Computed values

orthorhombic In3GaP3As in No. 38, ε_biax = +3% in the (001) plane / r²SCAN / volume per atom 25.7 Å^3/atom
cubic NbNi3 in No. 223 / GGA-PBEsol / formation energy -0.24 eV/atom; vs expt.: NbNi3 (Pmmn): formation enthalpy -130 kJ/mol (give or take 0.049, by calorimetry)
orthorhombic IrPdO4 in No. 65, ε_biax = +2.25% in the (001) plane / HSE / minimum optical phonon frequency ω_min at the Γ point (imaginary modes negative) 56.94 cm-1
hexagonal Pt3Cd in No. 187 / WC / density of states within about 0.2 eV of the Fermi energy 1.096 states/eV per atom / avg. Fermi velocity vF 3.708 10⁵ m/s
Ta2CoAl3 in R-3m, +1% uniaxial strain along [11-20], other dimensions held / GGA-PBEsol / density of states within about 0.2 eV of the Fermi energy 0.793 states/eV per atom / strain energy 1.477 meV/atom / uniaxial stress (tension positive) 3.183 GPa
rhombohedral Pd3Si2 in No. 166 / HSE / formation energy -0.49 eV/atom
trigonal TiMoHfC3 in No. 156 / MS-B86bl / volume per atom 13.7 Å^3/atom
Sc2PBi in P63/mmc, +0.5% biaxial strain in the (11-20) plane / PET-OMAD-S (machine-learned potential) (remark: without LO-TO splitting) / highest phonon wavenumber at q = 0 (without LO–TO splitting) 334 cm-1
Sr6SnO8 in Fm-3m / PET-OMAD-S (machine-learned potential) / incompressibility 89 GPa
RaBi2O6 in P-31m / PET-MAD-S 1.6 (machine-learned potential) (remark: without LO-TO splitting) / highest phonon wavenumber at q = 0 (without LO–TO splitting) 554 cm-1
tetragonal IrCu in No. 129 / DFT-LDA / θD from elastic constants 386.3 K
trigonal Mg2CdZnSe4 in No. 156 / r²SCAN / effective mass of electrons 0.16 m_e